First-principles data

GFN1-xTB (tight binding) run on Chevrel-phase Mo6InSe8 in R-3, S substituting for Se (3-fold site), 1 in 16 finished: near-Fermi-level density of states (DOS, window half-width ≈ 0.4 eV) = 0.745 states/eV per atom
GGA-PBEsol run on (111) Cu3Au-type PdAu₃ surface, 4.7 Å slab finished: electron work function = 5.61 eV
GGA-PBEsol run on beta-quartz GeO₂ in P6₂22 finished: crystal density = 3.526 g cm⁻³, average nearest-neighbor distance ⟨dNN⟩ = 1.736 angstrom, length of lattice vector a = 5.381 angstrom, unit-cell parameter c = 5.896 angstrom, average distance between Ge and its 4 nearest neighbours = 1.736 angstrom; vs experimental value: GeO2 (α, tetragonal, P42/mnm): density = 6.239 g/cm³ (293 K)
GGA-PBE run on Ga₅AlP₆ in P3m1, Sn substituting for Ga (SnGa) (site 1 of 5), Sn doping level: 20% (remark: doubtful) finished: calculated maximum gap around the Fermi energy = 0.378 eV
r2SCAN meta-GGA run on (111) B32 LiZn surface, 14.0 Å slab (remark: doubtful: it includes the strain energy of another functional's geometry) finished: E_surf = 0.71 J/m2
PW91 run on Ge₅Si₇ in P3m1, Al substituting for Si (AlSi) (site 4 of 7), 1/21 substitution (remark: doubtful: it includes the strain energy of another functional's geometry) finished: substitution energy = 0.37 eV
AM05+U run on SrCaTi₂O₆ in Fm3̄m finished: Voigt–Reuss–Hill shear modulus = 111.8 GPa, Hill Young's modulus EH = 277.6 GPa
GGA-PBE run on TaWMoN3 in R3 finished: near-Fermi-level density of states (DOS, window half-width ≈ 0.4 eV) = 0.475 states/eV per atom
r2SCAN meta-GGA run on (112̄0) ordered AlAs₀.₅Sb₀.₅ surface in R3m, 10.5 Å slab finished: ionisation energy = 5.22 eV
r2SCAN+rVV10 run on (101̄0) NiAl surface in R3̄m, 5.5 Å slab finished: electron work function = 4.46 eV; vs experimental value: NiAl (CsCl structure (B2), Pm-3m): work function = 4.81 eV ((110) face, photoemission low-energy cutoff)
DFT-LDA run on (112̄0) ordered Mg₀.₂₅Zn₀.₇₅O surface in R3m, 8.1 Å slab finished: ionisation energy = 6.07 eV
MACE-MPA-0 (machine-learned potential) run on HfSSe, neutral Hf vacancy (VHf) (next to 4 S and 2 Se) in a sheet, 36 atoms per supercell, pure elements as reference finished: formation energy = 7.04 eV
GGA-PBEsol run on (101̄0) ordered Sc₀.₅Al₀.₅N surface in R3̄m, 3.5 Å slab finished: CBM depth below vacuum = 2.75 eV
PBE0@PBE run on zinc-blende CdTe, Se substituting for Te (SeTe), 1/16 substitution finished: calculated maximum gap around the Fermi energy = 1.909 eV, calculated E_LUMO − E_HOMO = 1.909 eV; vs experimental value: undoped CdTe (F-43m): band gap = 1.5 eV (bulk)
GGA-PBE run on ZrNb3C4 in R-3m, (11-20) surface, 4.8 Å film finished: near-Fermi-level density of states (DOS, window half-width ≈ 0.2 eV) = 0.579 states/eV per atom
r2SCAN meta-GGA run on MnRhP4 in P2/m, (110) surface, 4.8 Å film (remark: doubtful) finished: near-Fermi-level density of states (DOS, window half-width ≈ 0.2 eV) = 0.252 states/eV per atom
r2SCAN meta-GGA run on TlAlSe₂ in I4/mcm finished: highest Gamma-point phonon wavenumber of the calculated cell = 406.1 1/cm
r2SCAN meta-GGA run on Mg₂CdZn₂O₅ in R3m, Fe substituting for Zn (FeZn) (site 2 of 2), Fe doping level: 16.7% finished: length of lattice vector a = 3.272 angstrom, unit-cell parameter c = 40.96 angstrom, ΔV/V (per-atom volumes) = 0.120 %
HSE06 hybrid DFT run on (110) zinc-blende TiC surface in F4̄3m, 6.7 Å slab finished: calculated energy gap = 0.98 eV
PBEsol0 run on CdHgSe2 in P1 finished: calculated maximum gap around the Fermi energy = 1.114 eV, calculated E_LUMO − E_HOMO = 1.114 eV
PBE0@PBE run on BiSb in R3m, (11-20) surface, 6.7 Å film finished: CBM depth below vacuum = 3.95 eV
GGA-PBEsol run on In2GaAl2N5 in Cm finished: effective mass of electrons = 0.16 m0
PBE+D3(BJ) run on ZrSn₃S₈ in P2/m, 2D form, 2 monolayers finished: average nearest-neighbor distance ⟨dNN⟩ = 2.567 angstrom, thickness excluding van der Waals radii = 8.841 angstrom, average layer spacing d_avg = 5.820 angstrom
GGA-PBEsol run on TiSiO4 in F-43m, neutral Ti interstitial, 24-atom cell, from the pure elements (remark: doubtful) finished: formation energy = 3.02 eV
PET-OMat-S (machine-learned potential) run on (112̄0) Ga₃PAsSb surface in P3m1, 6.1 Å slab finished: E_surf = 0.51 J/m2
GGA-PBE run on LiAlO2 in P41212, (001) surface, 6.3 Å film finished: E_surf = 1.54 J/m2
HSE06 hybrid DFT run on MgInAlO₄ in R3m finished: calculated maximum gap around the Fermi energy = 4.081 eV, calculated E_LUMO − E_HOMO = 4.081 eV
GGA-PBEsol run on ZnCd₃Te₃Se in R3m finished: effective mass of electrons = 0.06 m0
GGA-PBEsol run on K₅BaSrSb₃ in I4̄m2 finished: Voigt–Reuss–Hill shear modulus = 9.45 GPa, Hill Young's modulus EH = 23.79 GPa, highest Gamma-point phonon wavenumber of the calculated cell = 130.5 1/cm, formation energy referenced to the I4/mmm phases of K₅Sr₂Sb₃ and K₅Ba₂Sb₃ = 3.997 meV per atom
GGA-PBEsol run on (110) thortveitite-type In₂Si₂O₇ surface, 15.6 Å slab finished: CBM depth below vacuum = 5.02 eV
GGA-PBE run on Ni₃IrSi₄ in Pm, As substituting for Si (AsSi) (site 4 of 4), 1/16 substitution finished: near-Fermi-level density of states (DOS, window half-width ≈ 0.4 eV) = 0.302 states/eV per atom
GGA-PBEsol run on LiCo₂ in P6₃/mmc, neutral Li on the Co site (LiCo) (site 1 of 2), supercell of 36 atoms, under lithium-rich conditions finished: formation energy = 0.76 eV